First-principles data

When tetragonal Zn3BeO4 (space group I-42m) is calculated with WC, the computed smallest direct gap is 1.732 eV. When CsRbCl2 (space group P-3m1) is calculated with WC, the computed smallest direct gap is 4.998 eV. When trigonal Al3ScO6 (space group P-3m1) ((0001) biaxial strain, ε = -1%) is calculated with GGA-PBE, the computed smallest direct gap is 4.443 eV. We ran DFT-LDA on tetragonal Al2ScLaO6 (space group P4/mmm) (at 20 gigapascals) and found that its computed smallest direct gap is 2.567 eV. We ran HSE06@PBE on orthorhombic ordered In0.2Ga0.4Al0.4As (space group Imm2) and found that its computed smallest direct gap is 1.143 eV. We ran PBEsol+D3(BJ) on tetragonal AlGa2P3 (space group I-4m2) (+1% uniaxial strain parallel to [100]) and found that its computed smallest direct gap is 1.597 eV. When cubic TiPbO3 (Pm-3m starting model) is calculated with r2SCAN meta-GGA (remark: doubtful), the computed smallest direct gap is 1.964 eV. When orthorhombic AlB3N4 (space group Pmm2) (at 1.5 gigapascals) is calculated with r2SCAN+D3(BJ), the computed smallest direct gap is 3.301 eV. We ran GGA-PBEsol on tetragonal Li2SbNbO6 (space group P4/mmm) and found that its computed smallest direct gap is 2.018 eV. We ran PBE0 on HgTiO3 (space group R-3c) and found that its computed smallest direct gap is 3.620 eV. When In3P2As (space group I-4m2) (-1.6% biaxial strain in the (100) plane) is calculated with GGA-PBEsol, the computed smallest direct gap is 0.241 eV. When hexagonal ordered Sn1.5Ge1.5N4 (space group P-6) (+2% uniaxial strain parallel to [1-100]) is calculated with HSE06@PBE, the computed smallest direct gap is 1.933 eV. We ran DFT-LDA on tetragonal HfAl2SnO6 (space group P4/mmm) (at 2 gigapascals) and found that its computed smallest direct gap is 2.209 eV. In the lab, NaF (Fm-3m) shows a band gap of 11.5 eV (approximate). We ran PBE0 on rock-salt NaF (space group Fm-3m) and found that its computed smallest direct gap is 9.179 eV. We ran PBE0 on Mg3As2O8 (space group P21/c) and found that its computed smallest direct gap is 6.298 eV. When tetragonal Ta3Zn2NaO10 (space group P4/mmm) is calculated with B3LYP, the computed smallest direct gap is 2.377 eV. We ran HSE06@PBE on orthorhombic Ta2LiAgO6 (space group Cmmm) (at 12 gigapascals) and found that its computed smallest direct gap is 3.184 eV. We ran TPSS on In2GaAl2Sb5 (space group Imm2) (+4.5% shear strain between [010] and [100]) and found that its computed smallest direct gap is 0.177 eV. We ran HSE06@PBE on Ca2ZnF6 (space group Immm) and found that its computed smallest direct gap is 7.729 eV. When trigonal ordered W0.5Mo0.5Se0.75Te1.25 (space group P3m1) (+1% uniaxial strain parallel to [0001]) is calculated with DFT-LDA, the computed smallest direct gap is 0.448 eV. We ran DFT-LDA on Ca3SnI8 (space group P3m1) (on the lattice of Pb3SnI8) and found that its computed smallest direct gap is 2.091 eV. We ran rev-vdW-DF2 on rhombohedral MoTiNa2O6 (space group R3) ((0001) biaxial strain, ε = -3%) and found that its computed smallest direct gap is 2.138 eV. When hexagonal ZnMgNF (space group P-6m2) ((0001)-plane biaxial strain: -3%, cell clamped out of plane) is calculated with HSE06 hybrid DFT, the computed smallest direct gap is 1.042 eV. Measurements on GaP (wurtzite, P63mc) find a band gap of 2.13 eV (nanostructure, 4 K). When wurtzite GaP (space group P63mc) is calculated with GW (G0W0@PBE), the computed smallest direct gap is 2.162 eV. In experiments on GaN (F-43m), the band gap is 3.3 eV (zincblende, 0 K, direct). When zinc-blende GaN is calculated with GW (G0W0@PBE), the computed smallest direct gap is 2.437 eV. We ran PBE+D3(BJ) on a freestanding sheet of ordered TlGaS0.5Se1.5 and found that its computed smallest direct gap is 0.979 eV. When orthorhombic TiSiO4 (space group Pmma) ((001) biaxial strain, ε = +1.5%) is calculated with vdW-DF-cx, the computed smallest direct gap is 3.399 eV. When cubic ZrRb4Se4 (space group P-43m) ((110) biaxial strain, ε = -2%) is calculated with GGA-PBEsol, the computed smallest direct gap is 2.700 eV. When Li8GeO6 (space group R-3) is calculated with GGA-PBEsol, the computed smallest direct gap is 4.239 eV. When orthorhombic Ti2AlKO6 (space group Amm2) (in the KAlZr2O6 lattice) is calculated with r2SCAN0, the computed smallest direct gap is 5.666 eV. When trigonal ordered W0.5Mo0.5Se0.5Te1.5 (space group P3m1) ((0001)-plane biaxial strain: +1%, cell clamped out of plane) is calculated with HSE06@PBE (remark: doubtful: the step to a band edge, which was taken from another method's bands, may not hold here), the computed smallest direct gap is 1.177 eV. Experiment gives unstrained BaTiO3 (Pm-3m) a band gap of 3.41 eV (thermal gap from high-temperature equilibrium conductivity (above 600 C), conductivity minimum vs PO2). When cubic BaTiO3 (space group Pm-3m) (-2% biaxial strain in the (001) plane) is calculated with GW (G0W0@PBE), the computed smallest direct gap is 3.132 eV.